Calculated properties

## Li2TaNbO6 in R3, no. 146, +3.6% biaxial strain in the (0001) plane
HSE06@PBE results
calculated band-gap energy: 5.33 eV

## Sb2Ga2PAs3 in Pm
PBEsol results
calculated band-gap energy: 0.66 eV

## Zn3GeO4 in Cm, no. 8
r2SCAN results
calculated band-gap energy: 0.68 eV

## ordered Hf0.5Zr0.5O2 in Pc, no. 7
HSE06@PBE results
calculated band-gap energy: 5.94 eV

## BaGe in P63/mmc, no. 194, started as NiAs type
PBE results
calculated band-gap energy: 0.00 eV

## Si4Ge3C in P-43m, no. 215
RPBE results
calculated band-gap energy: 0.00 eV

## SrSc2TiO6 in Imm2, no. 44, on the lattice of BaSc2TiO6
HSE06 results
calculated band-gap energy: 4.56 eV

## K2TaNbO6 in P4/mmm, no. 123
PBEsol results
calculated band-gap energy: 1.50 eV
measured: KTa0.5Nb0.5O3 (alloy): band gap 3.6 eV

## CrSb in P63/mmc, no. 194, on the lattice of CrAs
rSCAN results
calculated band-gap energy: 0.00 eV

## InBNAs in P3m1, no. 156
PW91 results
calculated band-gap energy: 0.00 eV

## Ge2SiN4 in Imma, no. 74, started as Imma (form 1)
HSE06@PBE results
calculated band-gap energy: 3.55 eV

## BiRuO3 in R3c, no. 161, +1.2% uniaxial strain along [0001]
PBE results
calculated band-gap energy: 0.00 eV

## ordered Ga0.25Al0.75N in Cm, no. 8, -0.75% biaxial strain in the (001) plane
GLLB-SC results
calculated band-gap energy: 5.53 eV
measured: Ga0.25Al0.75N (alloy, P63mc): band gap 5.2 eV (film, doped, 295 K, photoluminescence)

## zinc-blende CdS in F-43m, no. 216, -3% biaxial strain in the (111) plane
GW (G0W0 from PBE) results
calculated band-gap energy: 1.75 eV
measured: unstrained CdS (sphalerite, F-43m): band gap 2.4 eV

## LaLuO3 in P3m1, no. 156
B3LYP results
calculated band-gap energy: 6.14 eV
measured: LaLuO3 (perovskite, Pnma): optical gap 5.6 eV

## Li4Ti2PbSiO10 in P-4m2, no. 115, on the lattice of Li4Ti2SiGeO10
r2SCAN results
calculated band-gap energy: 2.72 eV

## CaO2 in I4/mmm, on the lattice of SrO2
HSE06@PBE results
calculated band-gap energy: 4.68 eV

## LuNbO4 in P-4m2, no. 115
PBEsol results
calculated band-gap energy: 1.37 eV

## SnTe in P63/mmc, no. 194
rev-vdW-DF2 results
calculated band-gap energy: 0.00 eV
measured: SnTe (phase not stated): band gap 0.3 eV (8e+20 carriers per cm³, 4.2 K, p-type, tunnelling)

## BiInS3, 2D slab
SCAN results
calculated band-gap energy: 1.70 eV

## Ge2Ga2S5 in P-3m1, no. 164
revTPSS results
calculated band-gap energy: 0.00 eV

## HfPtS2Se2, sheet, +3.2% biaxial strain in its plane
PBE0@PBE results
calculated band-gap energy: 2.10 eV

## ordered Cs0.5Na0.5F in P4/mmm, no. 123
GW (G0W0 from PBE) results
calculated band-gap energy: 7.14 eV

## PtInAl in F-43m, no. 216
PBEsol results
calculated band-gap energy: 0.00 eV

## In2PAs in P-4m2
LDA (VWN) results
calculated band-gap energy: 0.00 eV

## stishovite (SiO2) in P42/mnm
HSE06@PBE results
calculated band-gap energy: 6.95 eV
measured: optical gap 8.75 eV (single crystal, 290 K, optical absorption threshold)

## zinc-blende InSb in F-43m, +1% uniaxial strain along [001], other dimensions held
HSE06+D3(BJ) results
calculated band-gap energy: 0.00 eV
measured: unstrained InSb (sphalerite, F-43m): band gap 0.17 eV (300 K, direct)

## WTiMo2Te8 in Pm, no. 6, +3% biaxial strain in the (010) plane
PBE+D3(BJ) results
calculated band-gap energy: 0.00 eV

## BiAlS3 in R3c, no. 161
PBE0@PBE results
calculated band-gap energy: 2.70 eV

## Rb2O6BrCl in Cm, no. 8, on the lattice of Cs2O6BrCl
r2SCAN results
calculated band-gap energy: 4.60 eV

## WMoS3Se, sheet
LDA results
calculated band-gap energy: 1.64 eV

## SnSi2O6 in C2
vdW-DF-cx results
calculated band-gap energy: 3.02 eV